First-principles data

formula & space group & system & theory & result & lab value \\
\hline
Mo$_{2}$Ga$_{5}$ & P4/mbm & (1 0 0) surface plane, 13.7 Å thick film & DFT (PBE) & work function 4.5 eV & - \\
PdAs2 & Pa-3 & (001) surface, 9.0 Å film & optB88-vdW & calculated band gap 0.0 eV & - \\
YAlO3 & R-3c & (11-20) surface, 8.0 Å film & DFT (PBE) & ionization potential 6.4 eV & - \\
GaAl$_{2}$N$_{3}$ & P2 & oxygen substitutional on nitrogen (O$_\text{N}$) (next to 2 Al and 2 Ga), substituted fraction x = 1/12 & r2SCAN meta-GGA & calculated widest gap near the Fermi level 3.245 eV; calculated gap between filled and empty levels 0.000 eV & GaAl2N3 (alloy, P63mc): band gap 4.87 eV (film, optical transmittance and reflectance) \\
ThCr2Si2-type BaRu$_{2}$As$_{2}$ & I4/mmm & silicon substitutional on arsenic (Si$_\text{As}$), substituted fraction x = 1/10 & DFT (PBE) & substitution energy 0.2 eV & - \\
ordered Mo$_{0.25}$W$_{0.75}$GeSi & I4mm & indium substitutional on silicon (In$_\text{Si}$) (next to 5 Ge, 1 Mo and 4 W), x_In = 25% & DFT (PBEsol) & lattice constant a 4.645 Å; lattice constant c 16.51 Å; mean distance from the doped site to its 10 nearest neighbours 2.766 Å; change in volume per atom 5.194 % & - \\
Cd3SSeTe & No. 44 & - & PET-OMAD-S (machine-learned potential) & lowest optical phonon at the zone centre (negative if imaginary) 33.13 cm⁻¹ & - \\
CoFe & Pm$\bar{3}$m & - & revPBE & net moment 2.2 μB per atom & saturation moment per atom 2.5 μB (ordered CsCl type, 298 K, atomically ordered, approximate value) \\
beta′-MoO$_{3}$ & - & neutral interstitial hydrogen atom (H$_\text{i}$), 32 atoms/cell & r2SCAN meta-GGA & largest shift of a host atom 0.298 Å & - \\
hexagonal close-packed Pd & - & - & r2SCAN meta-GGA & density of states within about 0.2 eV of the Fermi level 2.186 states/eV per atom; mean Fermi velocity 2.382 10⁵ m/s & - \\
1T-CrTe2 & P-3m1 & - & DFT-LDA & density of states within about 0.2 eV of the Fermi level 0.541 states/eV per atom; mean Fermi velocity 4.798 10⁵ m/s; spin polarisation near the Fermi level 54.74 %; largest spin moment on one atom 2.566 μB & - \\
GeCSi$_{10}$ & Cm & - & SCAN & density of states within about 0.4 eV of the Fermi level 0.051 states/eV per atom & - \\